Computed values

Calculations on Ge4S2SeTe in Pm with rev-vdW-DF2 yield a theoretical direct gap E_g,dir of 0.798 eV.
With r²SCAN+D3(BJ), we obtain for Nb2WMoSe8 in Pmm2 (-1% biaxial strain in the (010) plane) a cell parameter a of 3.344 angstrom, a cell length b of 12.91 angstrom, a c of 5.794 angstrom, a D_calc of 7.288 g/cc, an average nearest-neighbor distance ⟨d_NN⟩ of 2.538 angstrom and a minimum first-shell distance around Se of 2.520 angstrom.
Calculations on FeMnSSe in R3m with DFT (PBEsol) yield a D(E) averaged from about 0.2 eV below to about 0.2 eV above E_F of 0.490 states/eV per atom, an avg. Fermi velocity v_F of 3.086 10⁵ m/s, a spin polarization near E_F of 46.76 % and a maximum atom-resolved spin moment of 3.332 Bohr magnetons.
With DFT (PBE), we obtain for Fe3GeC2 in P6_3/mmc a magnetic moment of 0.34 μB/atom.
With r²SCAN+D3(BJ), we obtain for alpha-BeCl2 in Ibam (+3% uniaxial strain along [001]) a cell parameter a of 5.162 angstrom, a cell length b of 9.557 angstrom, a c of 5.357 angstrom, a D_calc of 2.008 g/cc, an average nearest-neighbor distance ⟨d_NN⟩ of 2.037 angstrom and a minimum first-shell distance around Be of 2.037 angstrom. In experiments on BeCl2 (Ibam), a = 5.285, b = 9.807, c = 5.227 Å (diffraction, on the paper's own axes). In experiments on unstrained BeCl2 (α' (metastable, orthorhombic body-centred, SiS2 type), Ibam), the density is 1.899 g/cm³.
With PBE0@PBE, we obtain for aluminum antimonide (at 1.5 GPa) a theoretical direct gap E_g,dir of 3.053 eV. When AlSb (zincblende, F-43m) at ambient pressure is measured, the smallest direct gap is 2.32 eV (77 K, optical).
With GW (G0W0 from PBE), we obtain for cubic SrTiO3 in Pm-3m (+0.8% biaxial strain in the (001) plane) a theoretical direct gap E_g,dir of 3.678 eV. As measured, unstrained SrTiO3 (perovskite, Pm-3m) has a smallest direct gap of 3.75 eV (ellipsometry).
Calculations on GeSi3C3Sn in Cm (+1% uniaxial strain along [100]) with PET-MAD-S 1.6+D3(BJ) (machine-learned potential) yield a mean atomic volume of 13.7 Å³/atom.
Calculations on PrYAl4 in F-43m (-1% biaxial strain in the (001) plane) with DFT (PBE) (remark: doubtful: the cells may be in different spin or electronic states, so their differences needn't come from the stated change) yield a magnetic moment of 0.42 μB/atom.
Calculations on CaPbNb2O6 in P4/mmm with DFT (PBEsol) yield a D(E) averaged from about 0.2 eV below to about 0.2 eV above E_F of 0.327 states/eV per atom.
Calculations on Sb3AlB2P6 in P31m with DFT (r2SCAN) yield a theoretical energy gap of 0.00 eV.
Calculations on germanium antimonide in Fm-3m with DFT (PBE) yield a theoretical energy gap of 0.00 eV.
Calculations on VFe in Pm-3m (-1.5% biaxial strain in the (001) plane, other dimensions held) with DFT (PBEsol) yield a magnetic moment of 0.37 μB/atom. When unstrained VFe (Pm-3m) is measured, the net moment is 0.41 μB/atom (roughly).
With DFT (PBE), we obtain for Ge5HfN8 in Pm a ⟨d_NN⟩ (Hf site, 4-fold coordination) of 2.009 angstrom.
Calculations on tetragonal potassium hexafluoroantimonate in P4_2/mcm (at 2.5 GPa) with HSE06@PBE yield a theoretical energy gap of 7.60 eV.
With DFT (PBEsol), we obtain for HfZrCN in R3m (-2.4% biaxial strain in the (0001) plane) a D(E) averaged from about 0.2 eV below to about 0.2 eV above E_F of 0.244 states/eV per atom, an avg. Fermi velocity v_F of 8.487 10⁵ m/s, a strain energy per atom of 24.79 meV atom⁻¹ and a mean biaxial stress (tension positive) of -14.04 GPa.
Calculations on Sc3BiO6 in R3 (+0.5% uniaxial strain along [0001]) with MACE-MPA-0 (machine-learned potential) yield a strain energy per atom of 0.169 meV atom⁻¹ and a uniaxial stress (tension positive) of 0.812 GPa.
Calculations on aluminum nitride (+3% uniaxial strain along [11-20], other dimensions held) with DFT (PBE) yield a harmonic mean of the directional hole effective masses of 0.642 m_0.
With PBE+D3(BJ), we obtain for indium monotelluride in C2/m (+0.75% biaxial strain in the (001) plane) a maximum distance from Te to its first-shell neighbors of 2.942 angstrom and a strain perpendicular to the (001) plane of -1.432 %.
With MACE-MPA-0 (machine-learned potential), we obtain for CaSc2Si2O8 in P-3c1 a Voigt–Reuss–Hill shear modulus of 27.45 GPa, a polycrystalline Young's modulus (Hill) of 73.68 GPa, an elastic stiffness constant C11 of 120.5 GPa, an elastic stiffness constant C12 of 50.97 GPa, an elastic stiffness constant C13 of 60.60 GPa and an elastic stiffness constant C33 of 115.0 GPa.
Calculations on Hf3ZrO8 in P-4m2 (+2% biaxial strain in the (110) plane) with DFT (PBE) yield a mean atomic volume of 11.7 Å³/atom.
Calculations on a two-dimensional crystal of gallium(II) sulfide with CHGNet 0.3.0 (machine-learned potential) yield an average in-plane Young's modulus of the sheet of 37.54 N/m.
Calculations on Pt6GeSi2 in P-62m with DFT (PBE) yield a D(E) averaged from about 0.2 eV below to about 0.2 eV above E_F of 0.207 states/eV per atom.
With MACE-MPA-0 (machine-learned potential), we obtain for Ni3FeSi4 in R3 a mean atomic volume of 10.9 Å³/atom.
With rigid-ion Morse (force field), we obtain for orthorhombic gadolinium scandate (+1.6% uniaxial strain along [010]) a mean atomic volume of 12.8 Å³/atom. In the lab, unstrained GdScO3 (Pnma) shows a volume of 12.47 Å³/atom (diffraction).
Calculations on β-Ge3N4 in P63/m (started as P63/m) with DFT (PBE) (remark: doubtful) yield a ΔH_f of 0.01 eV atom⁻¹. Experiment gives Ge3N4 (phase not stated) a formation enthalpy of -65.27 kJ/mol (298 K).
Calculations on Sr2PbTiO6 in P4/mmm with DFT (PBEsol) yield a ΔH_f of -2.42 eV atom⁻¹.
Calculations on Pb3CdSSe3 in R3m with DFT (PBE) yield an elastic stiffness constant C13 of 38.32 GPa, an elastic stiffness constant C33 of 76.41 GPa, an elastic stiffness constant C44 of 25.98 GPa, a Hill-averaged Poisson ratio of 0.315, an isotropic aggregate V_P of 3.292 km/s and a shear sound speed (polycrystalline) of 1.710 km/s.
Calculations on SrAgAs in P6_3/mmc with PBE+D3(BJ) yield a lowest zone-centre optic mode frequency (negative when imaginary) of 43.86 cm⁻¹.
With DFT (PBEsol), we obtain for wurtzite CdSe in P63mc an elastic stiffness constant C33 of 82.64 GPa and an elastic stiffness constant C44 of 12.68 GPa. In the lab, it shows a C33 of 83.6 GPa (single crystal, 298 K) and a C44 of 13.15 GPa (wurtzite, single crystal, 298 K, adiabatic).
With DFT (r2SCAN), we obtain for MgScGaO4 in R3m (+1.5% biaxial strain in the (0001) plane) a strain perpendicular to the (0001) plane of -1.389 %.
Calculations on rutile titanium dioxide (+1% uniaxial strain along [001]) with GFN1-xTB (tight binding) yield a strain energy per atom of 0.713 meV atom⁻¹ and a uniaxial stress (tension positive) of 2.410 GPa.